DFT results

Q: What does r2SCAN+D4 give for spinel CuRh₂S₄?
A: The v_L is 5.54 km s⁻¹, the transverse elastic wave velocity is 2.53 km s⁻¹ and the Debye temperature θ_D is 332 K.

Q: What does BLYP give for Li₂GeO₃ (lithium metagermanate) (Cmc2₁, orthorhombic) (remark: the highest of several in any direction)?
A: The ν_LO(Γ) is 835 cm-1.

When CdGeP2 (I-42d) is measured, the band gap is 1.7 eV (single crystal, absorption edge and electroreflectance).
Q: What does MS2 give for chalcopyrite CdGeP2 (I-42d)?
A: The calculated minimum direct band gap is 1.45 eV.

When CaMoO4 (I41/a) is measured, the highest zone-centre phonon is 877 cm⁻¹ (Raman spectroscopy).
Task: estimate the PET-OMAD, harmonic, on a structure that the potential relaxed and DFT didn't result for scheelite-type CaMoO4 (I41/a) (remark: without LO-TO splitting).
Answer: ω_max(Γ) 863 cm-1

As measured, AlN (F-43m) has a zone-centre TO phonon of 655 cm⁻¹ (zincblende).
Task: estimate the BEEF-vdW result for 3C-aluminum nitride.
Answer: TO phonon wavenumber at the Brillouin zone centre 639 cm-1

Q: What does r2SCAN0 give for matlockite-type bismuth oxyiodide?
A: The E_f is -1.0 eV/atom.

Experimentally, K4Nb2S11 (Pca21) has a = 13.107, b = 7.471, c = 17.966 Å (293 K, diffraction, on the paper's own axes).
Q: What does MS2 give for K₄Nb₂S₁₁ (Pca2₁, orthorhombic)?
A: The length of lattice vector a is 13.335 angstrom, the b-axis length is 7.489 angstrom and the c is 18.149 angstrom.

Task: estimate the r2SCAN+D3 result for D03 triiron silicide.
Answer: incompressibility 182 GPa

Q: What does revPBE+D3 give for chalcopyrite cadmium germanium arsenide (I4̄2d, tetragonal)?
A: The average volume per atom is 25 Å3/atom.

In experiments on BeS (F-43m), a = 4.865 Å (sphalerite, 298 K).
Task: estimate the r2SCAN+rVV10 result for B3 beryllium sulfide.
Answer: length of lattice vector a 4.858 angstrom

Q: What does r2SCAN0 give for inverse spinel magnesium indium sulfide (Imma, orthorhombic)?
A: The incompressibility is 80 GPa.

Task: estimate the r2SCAN+D3 result for BaIrO3 (Pm-3m).
Answer: spin moment at the Ir site 0.25 μB